DFT results

DFT-LDA predicts that Rb₂TeBr₄I₂ [I4/m] has a calculated lowest direct band-gap energy E_dir of 1.962 eV.
DFT-LDA gives B20 RuGe [P213] (+2% uniaxial strain along [111], other dimensions held) (remark: doubtful: the gap is so narrow that the bands may be crossed or inverted) a calculated lowest direct band-gap energy E_dir of 0.186 eV. Measurements on unstrained RuGe (B20 cubic, P213) find a band gap of 0.15 eV (ceramic, electrical resistivity).
r2SCAN meta-GGA gives ZnV₂N [P6₃/mmc] (constrained to the Ti₂ZnN lattice) a phonon resistivity ρ_ph perpendicular to c at T = 300 K of 49.60 μΩ·cm, a phonon-limited resistivity along the c axis at 300 K of 52.21 μΩ·cm, a λ_ep of 0.515 and an electronic mean free path at T = 300 K of 2.908 nm.
DFT (PBEsol) gives AlYLuMg [F4̄3m] a volume per atom of 23 Å³ per atom.
DFT (PBEsol) gives Pb₂TaCGe₂ [I4̄m2] a formation enthalpy of 1.0 eV atom⁻¹.
PET-OMat-S (machine-learned potential) predicts that HgGeSb2 [R-3m] has an arithmetic mean of the Voigt and Reuss shear moduli of 14.86 GPa, a Hill Young's modulus E_H of 40.86 GPa, a single-crystal elastic constant C11 of 85.90 GPa, a single-crystal elastic constant C12 of 43.86 GPa, a single-crystal elastic constant C13 of 38.93 GPa and a single-crystal elastic constant C33 of 75.74 GPa.
r2SCAN meta-GGA gives GeSe2 [Pa-3] (on the lattice of PbSe2) a lowest zone-center optical phonon frequency (negative if imaginary) of -122.4 cm⁻¹.
TPSS gives AgPtZrMg [F4̄3m] an average DOS within approximately ±0.2 eV of the Fermi level of 0.705 states/eV per atom and an avg. Fermi velocity v_F of 4.134 10⁵ m/s.
DFT (PBEsol) gives KCe2FeO6 [R-3] a lowest zone-center optical phonon frequency (negative if imaginary) of 74.20 cm⁻¹.
r2SCAN meta-GGA predicts that GaAlIn₂S₄ [Cm] has an ε_∞ (isotropic average) of 7.758 and a direction-averaged n(0) of 2.785.
DFT (PBEsol) gives otavite (CdCO₃) (3 GPa) a B_0 of 118 GPa. As measured, CdCO3 (R-3c) has a bulk modulus of 98 GPa (powder, 295 K, X-ray P-V data to 7.3 GPa).
TASK gives Ta₂V [P3̄m1] (constrained to the VMo₂ lattice) an average DOS within approximately ±0.2 eV of the Fermi level of 1.195 states/eV per atom and an avg. Fermi velocity v_F of 3.885 10⁵ m/s.
HSE06 hybrid DFT predicts that GaNi [Cmcm] (constrained to the NbGa lattice) has an average DOS within approximately ±0.2 eV of the Fermi level of 0.333 states/eV per atom and an avg. Fermi velocity v_F of 7.549 10⁵ m/s.
DFT (PBEsol) predicts that GaAlNSb [Cc] has a lowest zone-center optical phonon frequency (negative if imaginary) of 85.39 cm⁻¹.
PET-OMAD-S (machine-learned potential) gives PdZr [Cmcm] a volume per atom of 18 Å³ per atom.
TASK gives CaB₂HfO₆ [R3̄c] ((0001)-plane biaxial strain: -3.6%, cell clamped out of plane) a calculated bandgap of 6.7 eV.